Computed values

crystal, symmetry, case, method, remark, result, experiment
orthorhombic C5H3I2N, #42, under 3 GPa, PBEsol+D3(BJ), -, electron band mass 0.68 m_e, -
In3GaN3Sb, P3m1, -, r2SCAN+rVV10, -, lattice constant a 3.362 Å; c 15.01 Å; density 6.529 g/cc; mean nearest-neighbour distance 2.162 Å; shortest bond length from N to its first coordination sphere 1.921 Å; longest N bond length in the first coordination shell 2.211 Å, -
rhombohedral Tl2O6BrCl, #160, -, PBEsol, -, C33 16.97 GPa; C44 10.08 GPa; Poisson's ratio (Voigt–Reuss–Hill average) 0.278; longitudinal wave speed cL in a polycrystal 2.325 km/s; vt (polycrystal) 1.290 km/s; elastic-constant Debye temperature TD 165.1 K, -
orthorhombic NbMoSi, #62, under 10 GPa, PBEsol, -, D(E) averaged from about 0.4 eV below to about 0.4 eV above EF 0.645 states/eV per atom, -
B2 NiTi, -, -, LDA, -, atomic volume 13 Å³/atom, NiTi (P21/m): volume 13.69 Å³/atom (diffraction)
CaZnCdSeO6, R3, -, MACE-MPA-0 (machine-learned potential), -, C44 58.61 GPa; Poisson's ratio (Voigt–Reuss–Hill average) 0.300; longitudinal wave speed cL in a polycrystal 6.057 km/s; vt (polycrystal) 3.236 km/s; elastic-constant Debye temperature TD 469.6 K, -
Cs2CdPbO4, P1, -, B3PW91, doubtful: it includes the strain energy of another functional's geometry, energy per atom referenced to the P2/m atomic arrangement 7.679 meV per atom, -
monoclinic Sc2PdSi2, #12, -, PET-OMAD-S (machine-learned potential), -, bulk modulus 114 GPa, -
cubic Ta6PtAl, #200, constrained to the V6PtAl lattice, PBEsol, -, Poisson's ratio (Voigt–Reuss–Hill average) 0.350; longitudinal wave speed cL in a polycrystal 6.074 km/s; vt (polycrystal) 2.917 km/s; elastic-constant Debye temperature TD 411.3 K, -
gamma-GaSe, R3m, +0.5% uniaxial strain along [11-20], r2SCAN+D3(BJ), -, electron band mass 0.14 m_e, unstrained GaSe (phase not stated): electron mass 1.6 m_e (along c)
tetragonal triiron boride, #121, ε_biax = +1.5% in the (001) plane, PBEsol, -, strain perpendicular to the (001) plane -0.949 %, -
CoCuO4, Cmmm, on the lattice of IrCuO4, PBEsol, -, D(E) averaged from about 0.2 eV below to about 0.2 eV above EF 0.776 states/eV per atom; electron spin polarization in an energy window around EF -31.82 %; largest local magnetic moment (spin contribution) 1.036 μ_B, -